Simulation summary

Compound; Space group; Case; observed; Functional; Remark; Result
Pt2Mo-type VNi2; Immm; (001) surface, 11.3 Å film; -; revPBE; doubtful: it includes the strain energy of another functional's geometry; surface energy 2.5 J/m²
melonite (NiTe2); -; (10-10) slab, 10.0 Å thick; bulk NiTe2 (P-3m1): band gap = 0 eV (a metal, no gap); DFT-PBEsol; -; calculated band gap 0.0 eV
rhombohedral TaNb2N3; R32; neutral Ta-site vacancy, 24-atom supercell at -1% (0001) epitaxial strain; -; DFT-PBE; doubtful: the moment doesn't fit the electron count, so bands are partly filled on this k-mesh; "net spin moment of the cell 0.813 μB; largest spin moment on one atom 0.096 μB"
rhombohedral WMoS4; R3m; -; Mo0.5W0.5S2 (R3m): optical gap = 1.87 eV (nanostructure, 1 layer, 295 K, reflectance contrast); GFN1-xTB (tight binding); doubtful: it relaxed to a cell whose proportions differ from the given one's by over 8%; "calculated widest gap near the Fermi level 0.945 eV; calculated gap between filled and empty levels 0.945 eV"